Simulation summary

When Bi$_{2}$O$_{3}$ (P-3m1) (at p = 1.5 GPa) is calculated with PBE+D4, the computed band gap is 1.01 eV. Measurements on Bi2O3 (α, monoclinic, P21/c) at ambient pressure find a band gap of 2.8 eV. We ran PBE on B2 AlRu (Pm-3m) (+2% uniaxial strain parallel to [111]) and found that its density of electronic states g(E) within roughly 0.2 eV on either side of the Fermi level is 0.824 states/eV per atom, its average v$_{F}$ is 5.368 10⁵ m/s, its energy difference ΔE with respect to the unstrained lattice is 4.833 meV per atom and its applied uniaxial stress (σ > 0 for tension) is 5.679 GPa. When InGaNAs (I212121) is calculated with HSEsol (remark: doubtful: the step to a band edge, which was taken from another method's bands, may not hold here), the computed band gap is 0.00 eV. When SiO2 (P6222) (+2.4% biaxial strain in the (0001) plane) is calculated with PBE (remark: doubtful: the differences between the cells may be largely numerical noise or rounding), the effective mass of electrons is 0.52 m_e. Measurements on SiO2 (amorphous) find an electron mass of 0.5 m_e (film, tunnelling effective mass, thermally grown thin oxide, Fowler-Nordheim tunnelling). We ran PBEsol on GaPtMn (P6$_{3}$/mmc) (-0.5% uniaxial strain parallel to [1-100]) and found that its lattice parameter a is 4.283 Å, its c-axis lattice parameter is 5.338 Å, its density is 12.47 g/cc, its mean nearest-neighbour distance is 2.539 Å, its shortest Mn nearest-neighbour distance is 2.669 Å and its largest Mn–ligand distance in the first coordination shell is 2.822 Å. In the lab, unstrained GaPtMn (P63/mmc) shows a = 4.334, c = 5.583 Å (single crystal, 300 K, single-crystal X-ray diffraction). We ran r²SCAN on MgGeN$_{2}$ (P3m1) (+1% isotropic strain within the (0001) plane) and found that its computed minimum direct band gap is 0.476 eV. Experiment gives MgGeN2 (Pna21) a band gap of 4.28 eV (film, optical transmittance). When NbNaSe$_{2}$ (P6$_{3}$/mmc) is calculated with PBEsol (remark: doubtful), the average ε$_{∞}$ is 12.33. We ran PBE on Ge$_{4}$S$_{7}$Se (R3m) and found that its arithmetic mean of the Voigt and Reuss shear moduli is 30.43 GPa, its Hill Young's modulus E$_{H}$ is 75.66 GPa, its C11 is 94.49 GPa, its C12 is 27.93 GPa, its C13 is 22.79 GPa and its C33 is 106.1 GPa. We ran PBEsol on AgTe$_{3}$ (R3m) and found that its ΔE$_{f}$ is 0.07 eV/atom. We ran LDA on HfZrO4 (Pmmn) (-1% uniaxial strain along [100]) and found that its computed minimum direct band gap is 4.147 eV. We ran PET-OMAD-S (machine-learned potential) on Hf$_{2}$Si$_{2}$PCl (P4mm) and found that its bulk modulus B$_{0}$ is 126 GPa. When Zr$_{2}$SiN$_{4}$ (Pm) is calculated with PBEsol, the density is 4.365 g/cc, the mean nearest-neighbour distance is 1.888 Å, the lattice parameter a is 8.234 Å, the b is 3.294 Å, the c-axis lattice parameter is 8.380 Å and the β (conventional cell) is 116.8 °. When RuV$_{2}$CoO$_{6}$ (R3) (+1% isotropic strain within the (0001) plane) is calculated with MACE-MPA-0 (machine-learned potential), the atomic volume is 10.6 Å³/atom. We ran optB88-vdW on SnZn$_{2}$SiO$_{6}$ (R3) (shear strain of +2.25% between the [0001] and [1-100] directions) and found that its energy difference ΔE with respect to the unstrained lattice is 1.397 meV per atom and its shear stress is 1.971 GPa. When a 2D form of MoWS$_{6}$ is calculated with HSEsol (remark: doubtful: this k-mesh is coarse for a metal), the work function is 5.70 eV. When Bi$_{2}$AlGa (P3m1) (-4.5% [0001] uniaxial strain, lateral dimensions fixed) is calculated with PBE, the density of electronic states g(E) within roughly 0.2 eV on either side of the Fermi level is 0.056 states/eV per atom, the energy difference ΔE with respect to the unstrained lattice is 18.02 meV per atom and the applied uniaxial stress (σ > 0 for tension) is -3.950 GPa. When NiPt$_{3}$Si$_{4}$ (Pm) is calculated with WC, the density of electronic states g(E) within roughly 0.2 eV on either side of the Fermi level is 0.268 states/eV per atom. When MgO (P4$_{2}$/mnm) (+1% uniaxial strain parallel to [001]) is calculated with PBEsol, the lattice parameter a is 5.481 Å, the c-axis lattice parameter is 3.308 Å, the density is 2.695 g/cc, the mean nearest-neighbour distance is 1.958 Å, the shortest Mg nearest-neighbour distance is 1.958 Å and the largest Mg–ligand distance in the first coordination shell is 2.000 Å. As measured, unstrained MgO (magnesia, Fm-3m) has a density of 3.58 g/cm³. We ran PBE on SnEuN$_{2}$ (P3m1) (remark: doubtful) and found that its density of electronic states g(E) within roughly 0.2 eV on either side of the Fermi level is 1.098 states/eV per atom and its spin polarization around the Fermi energy is 89.11 %. When rock salt SrTe (Fm-3m) (+2.4% [001] uniaxial strain, lateral dimensions fixed) is calculated with rSCAN, the energy difference ΔE with respect to the unstrained lattice is 4.723 meV per atom and the applied uniaxial stress (σ > 0 for tension) is 1.691 GPa. We ran PBE on CoBi2GeO6 (R3) (-2.25% biaxial strain in the (0001) plane) and found that its net magnetic moment μ is 0.30 μB/atom. When Sc$_{2}$AgNaS$_{4}$ (C2/m) (at p = 1 GPa) is calculated with PBEsol, the computed minimum direct band gap is 1.400 eV. We ran rev-vdW-DF2 on GeSnO$_{2}$ (P4/nmm) and found that its density is 5.749 g/cc, its mean nearest-neighbour distance is 2.143 Å, its lattice parameter a is 3.730 Å, its c-axis lattice parameter is 9.275 Å and its mean Ge-site bond distance (CN = 4) is 2.118 Å. We ran PBEsol on AlGaFePd (P4mm) (remark: doubtful) and found that its density of electronic states g(E) within roughly 0.2 eV on either side of the Fermi level is 0.278 states/eV per atom. We ran HSE06@PBE on ZnSrSeTe (R3m) and found that its computed minimum direct band gap is 1.993 eV. We ran r²SCAN on W5Ge4Si6 (Cm) (+1% biaxial strain in the (001) plane) and found that its density of electronic states g(E) within roughly 0.4 eV on either side of the Fermi level is 0.141 states/eV per atom. We ran PBE on Mo$_{2}$La$_{3}$N$_{3}$O$_{4}$ (Immm) and found that its density is 7.176 g/cc, its mean nearest-neighbour distance is 2.155 Å, its lattice parameter a is 4.002 Å, its b is 4.029 Å, its c-axis lattice parameter is 20.51 Å and its mean Mo-site bond distance (CN = 5) is 1.994 Å. We ran PBE on MgF$_{2}$ (Pbcn) (remark: doubtful) and found that its direction-averaged hole mass m$_{h}$ (harmonic mean) is 2.343 m_e. When TiEuO$_{3}$ (I4/mcm) (-1.2% isotropic strain within the (001) plane) is calculated with MACE-MPA-0 (machine-learned potential), the atomic volume is 12.0 Å³/atom. Experimentally, unstrained TiEuO3 (Pm-3m) has a volume of 11.91 Å³/atom (diffraction). We ran PET-MAD-S 1.6 (machine-learned potential) on SrCaHf2O6 (I-42m) (-1.2% biaxial strain in the (001) plane) and found that its atomic volume is 13.0 Å³/atom. When Ga$_{2}$CS (R-3m) is calculated with PBEsol, the ΔE$_{f}$ is 0.25 eV/atom. When Ga2AlN3 (P63mc) is calculated with HSE03 (remark: doubtful: it includes the strain energy of another functional's geometry), the total energy with respect to the P3m1 configuration with 33% unlike-atom pairs is 0.070 meV per atom.